Calculated properties

## Ag1 Ba2 Pd2 (C2/c), on the lattice of Sr2Pd2Ag
PBEsol+SOC results
computed energy gap: 0.00 eV

## F6 Li1 Rb1 Ti1 (P312)
vdW-DF-C09 results
computed energy gap: 5.06 eV

## Cd2 Pb1 Se4 Zn1 (P1), Cm order with 46% unlike pairs
HSE06 hybrid DFT results
computed energy gap: 0.96 eV

## As3 Ga3 In1 Sb1 (R3m)
r2SCAN meta-GGA results
computed energy gap: 0.00 eV

## Al1 Cu7 (Fm-3m)
SG4 results
computed energy gap: 0.00 eV

## C1 F2 Sc2 (R-3m), +2.25% shear strain between [11-20] and [0001]
B1WC results
computed energy gap: 1.93 eV

## NbRu2Zn (Fm-3m)
r2SCAN-L results
computed energy gap: 0.00 eV

## Ga1 Nb1 O4 (Cmmm)
DFT (PBEsol) results
computed energy gap: 1.59 eV

## ZrTiSe2H2Br2 (R3m)
r2SCAN+rVV10 results
computed energy gap: 1.39 eV

## Cu1 F6 Li2 Mg1 (P4/mmm)
r2SCAN+D3(BJ) results
computed energy gap: 0.00 eV

## Ca2 Ga1 Ir4 Si3 (P-4m2)
vdW-DF3-opt2 results
computed energy gap: 0.00 eV

## Ga1 Ni3 (I4/mmm)
HSE06 hybrid DFT results
computed energy gap: 0.00 eV
lab value: Ga1 Ni3 (Cu3Au type, Pm-3m): band gap = 0 eV (a metal, no gap)

## C30H12O4 (P-1)
PBE0 results
computed energy gap: 2.56 eV
lab value: C30H12O4 (P-1): optical gap = 2.2 eV (film, UV-vis absorption onset)

## Br1 O1 Tl1 (Pmmn)
r2SCAN meta-GGA results
computed energy gap: 1.01 eV

## Pt2 Ru1 Si4 W2 (P3m1)
HSE06 hybrid DFT results
computed energy gap: 0.00 eV

## Ni2Cu2Al3 (I4mm), +2.4% biaxial strain in the (001) plane
HSE06 hybrid DFT results
computed energy gap: 0.00 eV